First-principles data

1. cesium oxide Cs2O2 (Cmce): r²SCAN volume 26.2 Å³/atom [experiment: Cs2O2 (Immm): volume = 26.11 Å³/atom (diffraction)]
2. cobalt sulfide Co4S5 (I-4): r²SCAN calculated density 4.00 g/cm³, cohesive energy (E_coh) 4.10 eV per atom, total DOS at the Fermi energy 0.70 per eV per atom
3. LaThO2N (P3m1): HSE total magnetic moment per atom 0.00 Bohr magnetons per atom
4. beta-Li3N (P63/mmc): AFQMC on cohesion (against r2SCAN) AFQMC correction to the cohesive energy 0.08 eV per atom
5. thallium scandium fluoride Tl3ScF6 (C2/c), no spin: r²SCAN E_form -2.87 eV per atom
6. strontium manganese oxide SrMnO3 (P63mc): r2SCAN+U largest site-resolved magnetic moment 2.52 μB, spontaneous magnetization 0.00 T, energy of the lowest non-ferromagnetic order relative to the ferromagnetic state -103.8 meV per magnetic atom [experiment: SrMnO3 (cubic perovskite, Pm-3m): ordered moment = 2.6 μB (for Mn)]
7. Rb2CaSi4 (P21/m): HSE computed smallest direct band-gap energy Eg,dir 2.10 eV
8. Bi2MgTiO6 (Cm): HSE computed bandgap 3.10 eV
9. mercury hafnium fluoride Hg2HfF8 (Cc): HSE computed smallest direct band-gap energy Eg,dir 4.52 eV, computed E_gap with SO coupling 4.25 eV, calculated density 8.29 g/cm³, signed distance to the hull of all other phases (positive above) 42 meV/atom
10. yttrium tantalum rhenium nitride Y2TaReN6 (Pc): r²SCAN volume 12.1 Å³/atom
11. lutetium copper sulfide LuCuS2 (Pnma): GGA-PBE calculated density 6.28 g/cm³, signed distance to the hull of all other phases (positive above) 6 meV/atom, cohesive energy (E_coh) 4.79 eV per atom
12. copper beryllium arsenide CuBeAs (F-43m): HSEsol volume 14.0 Å³/atom
13. Fe2TiCl6 (C2/m): r2SCAN+U+rVV10 total magnetic moment per atom 0.00 Bohr magnetons per atom
14. cubic quadruple perovskite CdMn7O12: r²SCAN calculated density 5.75 g/cm³, signed distance to the hull of all other phases (positive above) 21 meV/atom, cohesive energy (E_coh) 4.87 eV per atom, total DOS at the Fermi energy 0.13 per eV per atom
15. intermetallic LiNiCuGa (F-43m): derived from the RPA on formation and cohesion (on PBEsol's orbitals) formation energy per lithium atom in the random phase approximation -0.97 eV
16. lithium scandium oxide LiScO2 (R-3m): r²SCAN total magnetic moment per atom 0.00 Bohr magnetons per atom